Calculated properties

Lu15AlO16Se8(130) surface in Cm by r2SCAN meta-GGA → surface energy σ 0.86 J/m2
Al3TiN4 in Pm-3m, neutral N vacancy, N-rich by r2SCAN meta-GGA → formation energy 3.73 eV
GeNb2O6 in C2/c by HSE06 hybrid DFT → computed band gap 2.88 eV
pentaniobium trisilicide(111) surface in I4/mcm by r2SCAN meta-GGA → surface energy σ 2.69 J/m2
tetragonal dysprosium niobate, hydrogen interstitial (H_i) by the study of a defect (r2SCAN, against HSE06's band edges) → defect formation energy (DFE) with E_F at the center of the band gap, under defect-favoring growth conditions 0.92 eV
NbIn in I4/mmm by r2SCAN+rVV10 → shear modulus 39 GPa, E-modulus 104 GPa
Ba2GeTe2Se2(10-1) surface in P21/m by RPBE (remark: relaxed again to a volume 11% larger than its try's) → RPBE adsorption energy of C 4.76 eV
silver indium molybdate in C2 by HSE06 hybrid DFT → computed minimum direct band gap 2.13 eV, computed SOC-corrected band gap 1.79 eV, volumetric mass density 6.00 g cm⁻³, energy relative to competing phases 83 meV atom⁻¹ [measured: AgInMo2O8 (phase not stated): optical gap 2.25 eV (powder, nanostructure, hydrothermal nanosheets, from absorption edge, UV-vis diffuse reflectance)]
CaBi2Te4 in R-3m by HSE06 hybrid DFT → computed minimum direct band gap 1.24 eV
tetragonal palladium sulfide, pH: 7 by a Pourbaix diagram (r2SCAN, with tabulated energies of ions and oxides) → Gibbs free energy relative to the stable Pourbaix phases at 1.23 V and pH 7 3.25 eV per atom, atomic fraction lost to dissolution or gas evolution at pH 7 and 1.23 V (excluding O and H) 50 %, Pilling–Bedworth ratio for the O-containing solids formed at pH 7 and 1.23 V 0.7
Nb3C(010) surface in Pmmn by r2SCAN meta-GGA (remark: on (010), next to Nb) → r2SCAN energy of H2O fragments coadsorbed on neighboring sites -3.61 eV
Sn3GeTe4 in R3m by r2SCANh → computed band gap 0.61 eV
barium cuprate(130) surface in Cmcm by r2SCAN meta-GGA → surface energy σ 0.71 J/m2
ZrTc in Pm-3m by r2SCAN meta-GGA → B_0 183 GPa
B20 PtAl in P213 by DFT-LDA → formation energy from the elements -1.08 eV per atom [measured: formation enthalpy -47.95 kcal/mol (298 K)]
RbMn4O8 in C2/m, (10-1) surface by RPBE → ΔE_ads of undissociated O2 at the RPBE level -0.53 eV
MnCu12Ga3 in P4/mmm by r2SCAN meta-GGA → computed band gap 0.00 eV
La3RhSb in Pnma, neutral antimony vacancy (VSb), Sb-rich by r2SCAN+rVV10 → formation energy 4.14 eV
ZnAlAsS(010) surface in Pca21 by r2SCAN meta-GGA → E_vac − E_VBM 5.57 eV
LiBaGe2 in Pnma by r2SCAN+rVV10 → average volume per atom 25.3 Å³/atom
InAsO3 in R3m by r2SCAN meta-GGA → formation energy from the elements -1.52 eV per atom
fergusonite lutetium niobate, manganese-on-lutetium substitution (MnLu) by r2SCAN, against HSE06's band edges → donor level below the CBM 3.47 eV, acceptor ionization energy 2.21 eV, ionization energy of the deepest defect level, measured from the nearer band edge 2.21 eV, peak emission energy E_em of the defect 1.70 eV, classical carrier capture barrier ΔE_b 0.55 eV
ScGa(BO3)2 in R-3 by HSE06 hybrid DFT → computed minimum direct band gap 6.68 eV, computed SOC-corrected band gap 6.51 eV
L12 TiIr3 by r2SCAN, from the Fermi surface → directionally averaged Drude plasma energy 5.88 eV
HfZnGe2 in P4/nmm by r2SCAN meta-GGA → magnetic moment 0.00 μB/atom
La2Pt3Sn5 in Cmc21, interstitial H by r2SCAN meta-GGA → binding energy for single-H insertion -0.40 eV, relaxation volume Ω_rel of an interstitial hydrogen atom 4.3 Å³, change in total cell magnetisation on addition of one hydrogen atom 0.00 Bohr magnetons
ordered Hg0.5Cd0.5S in P-4m2 by r2SCAN+rVV10 → average volume per atom 25.3 Å³/atom
rhodium monoarsenide(001) surface in Pnma by r2SCAN+rVV10 → surface energy σ 1.18 J/m2
La3Ta2P2N4 in I4/mmm, (001) surface by the study of adsorption in BEEF-vdW (on RPBE's structures) → standard deviation of the hydrogen adsorption energy over the BEEF-vdW ensemble 0.05 eV
chalcopyrite magnesium germanium phosphide, antimony-on-germanium substitution (SbGe) by the study of a defect (r2SCAN, against HSE06's band edges) → defect formation energy (DFE) with E_F at the center of the band gap, under defect-favoring growth conditions 1.11 eV
LaHgGa(0001) surface in P-6m2 by r2SCAN meta-GGA (remark: perhaps lowered by a distortion) → surface energy σ 0.95 J/m2
ZrTiAl in P63/mmc by r2SCAN+rVV10 → volumetric mass density 4.99 g cm⁻³, energy relative to competing phases 36 meV atom⁻¹, cohesive energy 5.24 eV per atom, D(E_F) 0.92 per eV per atom